DFT results

Within GFN1-xTB (tight binding), ordered In0.5Ga1.5O3 (space group Cm, No. 8) (pressurized to 6 GPa) is found to have a mean atomic volume of 11.7 Å³ per atom. ordered W0.75Mo0.25O3 (space group Cmmm, No. 65) was studied in r2SCAN, where its calculated direct gap Eg,dir equals 0.588 eV. Within Tersoff (force field), GeSi2 (space group Imm2, No. 44) (pressurized to 2 GPa) is found to have a mean atomic volume of 20.4 Å³ per atom. Within r2SCAN, BeO2Sr (space group Cmcm, No. 63) is found to have an average electron effective mass of 0.53 m₀. Within optB86b-vdW, VCrS4 (space group P-6m2) is found to have a calculated Eg of 0.00 eV. In2Ag3Sn2 (space group C2/m) was studied in PET-OMat-S (machine-learned potential), where its mean atomic volume equals 23.1 Å³ per atom. Within PBEsol, Sc3Al2N5 (space group R-3m) is found to have a mean atomic volume of 10.0 Å³ per atom. Within PBEsol, SnSiO4 (space group Cc) (-1.2% uniaxial strain along [010]) is found to have a strain energy Es of 0.514 meV/atom and a uniaxial normal stress (compression negative) of -0.408 GPa. AgCaO2 (space group Cmme, No. 67) (under uniaxial strain of +2.4% in the [001] direction) was studied in PBEsol, where its electronic density of states near the Fermi level (within about 0.2 eV) equals 0.180 states/eV per atom, its strain energy Es equals 2.326 meV/atom and its uniaxial normal stress (compression negative) equals 2.604 GPa. Experiment gives unstrained O5Ta2 (Amm2) a band gap of 4.0 eV (powder, diffuse reflectance). O5Ta2 (space group Pmm2, No. 25) ((001) plane strained biaxially by -2%) was studied in PBE, where its calculated direct gap Eg,dir equals 2.756 eV. ordered Ge0.3125Si0.6875 (space group Pm, No. 6) ((001) plane strained biaxially by +1%) was studied in r2SCAN, where its calculated Eg equals 0.66 eV. In experiments on CrO3Sc (Pnma), the ordered moment is 2.7 μB (for Cr, 1.5 K, neutron powder diffraction). Within PBE+U, CrO3Sc (space group R3c, No. 161) (collinear AFM, moments changing sign from one (10-10) plane to the next) is found to have a maximum local spin moment of 2.771 μB. Within PET-OMat-S (machine-learned potential), CrO6W (space group P4/mmm, No. 123) (remark: without LO-TO splitting) is found to have a top zone-centre optical mode of 692 cm^-1. Within r2SCAN, AlGa6InSb8 (space group F-43m, No. 216) (pressurized to 1 GPa) is found to have a length of lattice vector a of 12.31 Å, a mass density of 5.456 g/cm3, a mean nearest-neighbor separation of 2.655 Å, a shortest Al–X distance (X in the first shell) of 2.672 Å, a maximum first-shell bond length around aluminum of 2.672 Å and a relative change in volume ΔV/V0 of -1.797 %. ordered Ta0.5Nb0.5N (space group Pmm2, No. 25) was studied in PET-OMat-S (machine-learned potential), where its mean atomic volume equals 11.0 Å³ per atom. C5Nb4W (space group R-3m, No. 166) was studied in PBEsol, where its mass density equals 9.426 g/cm3, its mean nearest-neighbor separation equals 2.203 Å, its length of lattice vector a equals 3.128 Å, its unit-cell parameter c equals 38.40 Å and its mean Nb-site bond distance (CN = 6) equals 2.222 Å. Within MACE-MPA-0 (machine-learned potential), AlOs2Ta (space group Fm-3m, No. 225) (lattice fixed to that of VOs2Al) (remark: without LO-TO splitting) is found to have a top zone-centre optical mode of 371 cm^-1. BiRuO3 (space group R3c) (+2% biaxial strain in the (11-20) plane) was studied in PBE, where its electronic density of states near the Fermi level (within about 0.2 eV) equals 0.668 states/eV per atom. Experiment gives GaP (zinc blende, F-43m) a band gap of 2.26 eV (indirect). GaP (space group R-3m, No. 166) was studied in HSE06@PBE, where its calculated Eg equals 1.43 eV. In the lab, CaSi2 (R-3m) shows a formation enthalpy of -151.04 kJ/mol. Within optB88-vdW, CaSi2 (space group Pnma, No. 62) (remark: doubtful: it includes the strain energy of another functional's geometry) is found to have a heat of formation of -0.35 eV per atom. In2N5Sc2Y (space group P-1, No. 2) was studied in SevenNet-l3i5 (machine-learned potential), where its bulk modulus equals 170 GPa. Within PBE+D3, PbGeAs2 (space group R3m) (remark: doubtful: it includes the strain energy of another functional's geometry) is found to have a heat of formation of 0.12 eV per atom. Within PBEsol, ordered Mg0.25Zn0.75O (space group Cm, No. 8) (under uniaxial strain of +0.5% in the [001] direction) is found to have an average electron effective mass of 0.20 m₀. Within rev-vdW-DF2, AlN3P2 (space group C2/m, No. 12) is found to have a heat of formation of -0.26 eV per atom. O8Si2SnZr (space group Pm, No. 6) was studied in WC, where its calculated direct gap Eg,dir equals 3.344 eV. Cd7S3Se2Te2 (space group Imm2) (-0.5% biaxial strain in the (010) plane) was studied in PBE, where its length of lattice vector a equals 4.365 Å, its b equals 30.94 Å, its unit-cell parameter c equals 6.143 Å, its mass density equals 5.189 g/cm3, its mean nearest-neighbor separation equals 2.637 Å and its shortest S–X distance (X in the first shell) equals 2.570 Å. ordered Hf0.375Ti0.625Si (space group Pmm2, No. 25) (pressurized to 10 GPa) was studied in PBEsol, where its electronic density of states near the Fermi level (within about 0.4 eV) equals 0.503 states/eV per atom. Within SevenNet-l3i5 (machine-learned potential), O9SnSr3Ti2 (space group P4/mmm, No. 123) is found to have a heat of formation of -2.82 eV per atom. Within MACE-MPA-0 (machine-learned potential), Al2LaLuO6 (space group P-3m1, No. 164) (remark: without LO-TO splitting) is found to have a top zone-centre optical mode of 831 cm^-1. 4H-CSi (under uniaxial strain of +1% in the [0001] direction) was studied in PBE+D3(BJ), where its strain energy Es equals 1.691 meV/atom and its uniaxial normal stress (compression negative) equals 5.341 GPa. Within r2SCAN+D4, Sb2Te3 (space group R-3m) is found to have a calculated direct gap Eg,dir of 0.314 eV. Mo2TaTi (space group Fm-3m, No. 225) was studied in EAM (force field), where its polycrystalline longitudinal elastic wave velocity vl equals 5.495 km/s, its polycrystalline transverse sound velocity equals 2.856 km/s and its Debye temperature from elastic constants equals 373.8 K.